Simulation summary

## orthorhombic Ca₂In₂O₅ in Ima2, (001)-plane biaxial strain: -1%
MACE-MPA-0 (machine-learned potential) results
strain-induced change in total energy: 1.888 meV per atom
average of the two in-plane principal stresses (tension taken as positive): -2.087 GPa

## ZrTiN2Cl2 in Pmm2
LDA results
formation energy per atom: -1.95 eV/atom

## orthorhombic LiAlHf₂O₆ in Pmm2
PBE results
electron effective mass m*: 0.49 mₑ

## orthorhombic HfTiSe₄ in Cmmm
vdW-DF-cx results
formation energy per atom: -1.08 eV/atom

## CPb2O6 in C2
PBEsol results
formation energy per atom: -0.92 eV/atom

## tetragonal PtPdFe₂ in P4mm
WC results
density of states within about 0.2 eV of the Fermi energy: 0.765 states/eV per atom
average Fermi velocity: 3.600 10⁵ m/s
spin polarization ratio near the Fermi energy: -47.65 %
maximum spin magnetic moment on a single atom: 2.864 Bohr magnetons

## monoclinic TiHf₂NbO₈ in P2
HSE06 results
maximum spin magnetic moment on a single atom: 0.783 Bohr magnetons

## O1-nickel dioxide, (0001)-plane biaxial strain: -0.75%
PBE+D3(BJ) results
length of lattice vector a: 2.797 Å
D_calc: 5.027 g/cm³
average nearest-neighbor distance: 1.875 Å
shortest bond length from O to its first coordination sphere: 1.875 Å
maximum distance from O to its first-shell neighbors: 1.875 Å
relative change in the (0001) interplanar spacing: 0.625 %

## tetragonal cuprous aluminate (CuAlO₂) in I-42d
rSCAN results
theoretical energy band gap: 0.00 eV

## rhombohedral HgMgSeTe in R3m, +2.25% shear, axes [11-20] and [0001]
PBE0@PBE results
theoretical energy band gap: 1.66 eV

## cubic barium tin oxide, under uniaxial strain of +0.5% in the [001] direction
r2SCAN results
D_calc: 7.120 g/cm³
average nearest-neighbor distance: 2.239 Å
shortest bond length from O to its first coordination sphere: 2.065 Å
maximum distance from O to its first-shell neighbors: 2.078 Å
⟨ε_⊥⟩: -0.117 %
experiment: unstrained BaSnO3 (cubic, Pm-3m): density 7.24 g/cm³ (298 K)

## orthorhombic Ni₃Pd in Pmmn, FM
PBE results
magnetic moment: 0.62 μ_B/atom
experiment: Ni0.75Pd0.25 (alloy, Fm-3m): saturation moment per atom 0.59 μB

## brucite MgH₂O₂ in P-3m1
LDA results
orientationally averaged effective hole mass (harmonic average): 1.206 mₑ
Voigt–Reuss–Hill shear modulus: 51.21 GPa
Hill-averaged Young's modulus: 124.5 GPa
c11: 185.8 GPa
c12: 54.85 GPa
experiment: shear modulus 33.4 GPa (Brillouin elastic constants), C11 156.7 GPa (brucite, trigonal, single crystal, 300 K, Brillouin scattering), C12 44.4 GPa (brucite (CdI2-type, trigonal), single crystal, 300 K, Brillouin spectroscopy)

## tetragonal GdAuAsSb in P4/nmm
PBE+U results
formation energy per atom: -0.68 eV/atom

## orthorhombic YAlPAs in Pmm2
PBEsol results
orientationally averaged effective hole mass (harmonic average): 0.776 mₑ

## TaNbCN in R3m, +6.75% shear strain between [1-100] and [0001]
SevenNet-0 (machine-learned potential) results
strain-induced change in total energy: 19.55 meV per atom
σ_shear: 9.323 GPa

## PbSeO3, sheet, +1.5% biaxial strain in its plane
PBE0@PBE results
E_vac − E_VBM: 7.20 eV

## bronze-phase titania, (001)-plane biaxial strain: +0.8%
GFN1-xTB (tight binding) results
V/N: 10.7 Å³ per atom
experiment: unstrained TiO2 (P42/mnm): volume 10.40 Å³/atom (diffraction)

## GeS, sheet, +1.5% uniaxial strain along a shortest lattice vector
PBE results
length of lattice vector a: 3.692 Å
average nearest-neighbor distance: 2.417 Å
distance between the outermost atomic planes: 2.549 Å
shortest bond length from S to its first coordination sphere: 2.417 Å
maximum distance from S to its first-shell neighbors: 2.478 Å
in-plane lateral strain: -2.139 %

## Ni4N in Pm-3m, +1% biaxial strain in the (110) plane
LDA results
V/N: 9.7 Å³ per atom

## wurtzite aluminum antimonide, (11-20)-plane biaxial strain: +1%
AM05 results
orientationally averaged effective hole mass (harmonic average): 0.199 mₑ
strain-induced change in total energy: 2.025 meV per atom
average of the two in-plane principal stresses (tension taken as positive): 1.074 GPa
experiment: unstrained AlSb (F-43m): hole mass 0.4 m_e (mean value)

## orthorhombic Pb₃SnTi₂O₉ in Pmm2, (010) biaxial strain, ε_∥ = +3.6%, ε_⊥ = 0
PBE results
remark: doubtful
orientationally averaged effective hole mass (harmonic average): 0.817 mₑ

## monoclinic HfTaSi₂O₈ in C2/m
vdW-DF-C09 results
density of states within about 0.4 eV of the Fermi energy: 0.087 states/eV per atom

## Ti6NbN7 in R-3m, -2.25% uniaxial strain along [0001]
r2SCAN results
density of states within about 0.4 eV of the Fermi energy: 0.413 states/eV per atom